First-principles data

In3PAsSb (Cm) by DFT (PBEsol) → formation energy -0.1 eV per atom
CuCrO2 (C2/m), ε_biax = +1% in the (001) plane by DFT (PBEsol) → volume 11 Å³ per atom [experiment: unstrained CuCrO2 (R-3m): volume = 10.91 Å³/atom (diffraction)]
BiScO3 (Pnma), uniaxially strained by -1.5% along [100] by DFT (PBEsol) → hole mass (harmonic mean over directions) 1.886 m_e, energy relative to the unstrained cell 1.807 meV/atom, uniaxial stress, positive in tension -2.791 GPa
SnTi5N8 (R-3m) by MACE-MPA-0 (machine-learned potential) → lowest optical phonon at the zone centre (negative if imaginary) -103.2 cm⁻¹
Y2ScInN4 (R3m), ε_biax = -1.5% in the (0001) plane by DFT (PBEsol) (remark: doubtful) → static dielectric constant 50
CdGa2O4 (I-4) by DFT (r2SCAN) → bulk modulus 84 GPa
PdCo3 (R-3m) by MACE-MPA-0 (machine-learned potential) → lowest optical phonon at the zone centre (negative if imaginary) 88.99 cm⁻¹
Ti3SeS2 (Cm), uniaxially strained by -1.6% along [100] by DFT (PBEsol) (remark: doubtful) → density of states within about 0.2 eV of the Fermi level 0.192 states/eV per atom
γ-InSe, +1.6% strain along the [11-20] axis, no transverse cell relaxation by PBE+D3(BJ) → energy relative to the unstrained cell 1.454 meV/atom, uniaxial stress, positive in tension 0.979 GPa
LuVIn (Fmm2) by DFT (PBE) → density of states within about 0.4 eV of the Fermi level 0.672 states/eV per atom, largest spin moment on one atom 2.135 μB
Ta2O5 (Cmmm), ε_biax = +2.4% in the (010) plane by DFT (PBEsol) → lattice constant a 3.938 Å, lattice constant b 12.84 Å, lattice constant c 3.958 Å, density 7.335 g/cm³, mean distance to the nearest neighbour 1.957 Å, shortest distance from O to its first shell of neighbours 1.901 Å [experiment: unstrained Ta2O5 (α, orthorhombic (low)): density = 8.3 g/cm³]
CuInSi2O6 (C2/c) by DFT (PBE) → volume 15 Å³ per atom
Na2BiNbO6 (R3) by SevenNet-l3i5+D3(BJ) (machine-learned potential) (remark: without LO-TO splitting) → highest zone-center phonon frequency 777 cm⁻¹
IrRh (P4/mmm), ε_biax = -0.75% in the (001) plane by DFT (PBE) → lowest optical phonon at the zone centre (negative if imaginary) 163.2 cm⁻¹
TaAsCl (P-3m1) by PET-OMat-S (machine-learned potential) (remark: doubtful: it includes the strain energy of another functional's geometry) → formation energy -0.5 eV per atom
GeSi2 (C2/c) by DFT (PBE) → volume 22 Å³ per atom